Computed values

tetragonal Br6 Cs2 Ge1 Sn1 (P4/mmm, no. 123), on the lattice of Cs2SnGeI6
functional: WC
calculated smallest direct gap: 0.817 eV
measured: unstrained Br6 Cs2 Ge1 Sn1 (alloy, Pm-3m): band gap 1.9 eV (diffuse reflectance)

tetragonal Cs2 I6 In1 Li1 (P4/mmm, no. 123)
functional: MACE-MPA-0 (machine-learned potential)
remark: doubtful: it relaxed to a cell whose proportions differ from the given one's by over 8%
V/N: 45.7 A^3/atom

orthorhombic Fe1 Ni6 Pt1 (Pmm2, no. 25), -0.5% biaxial strain in the (001) plane
functional: TPSS
N(E) within ~0.2 eV of E<sub>F</sub>: 1.257 states/eV per atom
spin polarization around the Fermi energy: -72.13 %
maximum local spin moment: 2.968 μB

tetragonal O6 Sn1 W1 Yb1 (P4mm, no. 99), at 9 GPa
functional: DFT-PBEsol
volumetric strain: -4.439 %

monoclinic Pt1 S4 Sn1 (P2/m, no. 10), -2.25% biaxial strain in the (001) plane
functional: MACE-MPA-0+D3(BJ) (machine-learned potential)
lowest optical phonon frequency at Γ (imaginary shown as negative): 96.07 cm⁻¹

TaSbO5 (Pm), at 12 GPa
functional: RPBE
V/N: 12.7 A^3/atom

orthorhombic Cd1 O3 Sn1 (Pnma, no. 62), +0.75% uniaxial strain along [010]
functional: DFT-PBE
V/N: 12.7 A^3/atom

ZnGeN2 (P3m1)
functional: WC
remark: doubtful: it includes the strain energy of another functional's geometry
energy difference ΔE with respect to the Pna21 phase: 192.8 meV atom⁻¹

trigonal Lu2 O2 S1 (P-3m1, no. 164)
functional: PBE0@PBE
calculated smallest direct gap: 5.008 eV
measured: band gap 4.48 eV (powder, diffuse reflectance)

Mg4CdZnO6 (P2/m)
functional: DFT (LDA)
V/N: 9.9 A^3/atom

monoclinic Li<sub>2</sub>ZrO<sub>3</sub>, +1% biaxial strain in the (001) plane, other dimensions held
functional: RPBE
remark: doubtful
directionally averaged hole effective mass (harmonic mean): 1.504 m0

monoclinic Co1 W7 (C2/m, no. 12), on the lattice of W7Mo
functional: DFT-PBEsol
calculated band-gap energy: 0.00 eV

cubic Fe1 Ni2 O4 (Fd-3m, no. 227), +1% biaxial strain in the (001) plane
functional: DFT-PBEsol
remark: doubtful
V/N: 9.1 A^3/atom

rhombohedral Al1 Ga7 N2 Sb6 (R3m, no. 160)
functional: DFT-r2SCAN
V/N: 24.3 A^3/atom

monoclinic C1 Hf1 N6 Zr6 (Cm, no. 8)
functional: DFT (LDA)
shortest bond length from Hf to its first coordination sphere: 2.228 Å
d<sub>max</sub> from Hf to its first coordination shell: 2.267 Å

ZrGeSiO6 (P2)
functional: HSE06@PBE
calculated band-gap energy: 6.39 eV